Calculated properties

| Compound | Space group | System | experiment | Functional | Remark | Result |
|---|---|---|---|---|---|---|
| thallium manganese fluoride | #221 | uniaxial strain ε = +1.5% along [001] | unstrained TlMnF3 (Pm-3m): ordered moment = 4.9 μB (for Mn, neutron powder diffraction) | TPSS | - | highest spin magnetic moment among all atomic sites 4.488 μ_B |
| nickel | - | - | shear modulus = 80 GPa, Young's modulus = 207 GPa, C11 = 261 GPa | revPBE | - | N(E$_{F}$) 1.689 states/eV per atom; average Fermi velocity 2.922 10⁵ m/s; spin polarization around the Fermi energy -78.54 %; G$_{Hill}$ 92.22 GPa; Hill-averaged Young's modulus 237.8 GPa; elastic stiffness coefficient c$_{11}$ 264.4 GPa |
| Ba$_{2}$H$_{3}$NS$_{6}$ | #189 | - | - | MACE-MPA-0 (machine-learned potential) | without LO-TO splitting | highest-frequency Γ mode without LO–TO splitting 2589 cm⁻¹ |
| Ge$_{3}$Si | #156 | -4.5% isotropic strain within the (0001) plane | - | DFT-PBE | - | computed bandgap 0.00 eV |
| SiCO$_{4}$ | #3 | -3.6% isotropic strain within the (010) plane | - | DFT-PBEsol | - | longest center-to-vertex distance in the C coordination polyhedron 1.426 Å; out-of-plane strain normal to (010) 2.765 % |
| fluorite-type cobalt disilicide | - | - | - | DFT (LDA) | without LO-TO splitting | highest-frequency Γ mode without LO–TO splitting 349 cm⁻¹ |
| alpha-NaS | P-62m | +2% biaxial strain in the (0001) plane | - | GLLB-SC | - | orientationally averaged effective hole mass (harmonic average) 1.249 mₑ |
| 1T-RhTe2 | P-3m1 | +2.4% biaxial strain in the (0001) plane | unstrained RhTe2 (Pa-3): volume = 22.27 Å³/atom (diffraction) | DFT-PBE | - | volume per atom 26.8 A^3/atom |
| AuAg$_{9}$InSn | #6 | - | - | DFT-PBE | - | electronic DOS in a window of about ±0.4 eV centered on the Fermi energy 0.297 states/eV per atom |
| IrNiGe$_{4}$ | #140 | - | - | DFT-PBE | - | length of lattice vector a 5.958 Å; c lattice constant 10.64 Å |
| TiMoAl2 | Pmmm | - | - | TPSS | - | computed bandgap 0.00 eV |
| Ga$_{6}$SbBi$_{5}$ | #25 | uniaxial strain ε = +2.4% along [100] | - | DFT-PBEsol | - | electronic DOS in a window of about ±0.4 eV centered on the Fermi energy 0.105 states/eV per atom; energy relative to the unstrained structure 3.142 meV atom⁻¹; uniaxial stress σ (positive in tension) 1.278 GPa |
| Ge$_{6}$Sn$_{2}$Se$_{7}$Te | #6 | +1.5% isotropic strain within the (001) plane | - | HSE06@PBE | - | computed bandgap 0.55 eV |
| sodium chloride | - | +2% [001] uniaxial strain, lateral dimensions fixed | unstrained NaCl (Fm-3m): band gap = 9.1 eV | GW (G₀W₀@PBEsol) | - | computed minimum direct band gap 7.905 eV |
| tetragonal ZrOS | P4/nmm | +3% uniaxial strain along [110], other dimensions held | - | GW (G₀W₀@PBE) | - | computed minimum direct band gap 1.668 eV |
| InGaAs$_{2}$ | #156 | - | - | DFT (LDA) | without LO-TO splitting | highest-frequency Γ mode without LO–TO splitting 252 cm⁻¹ |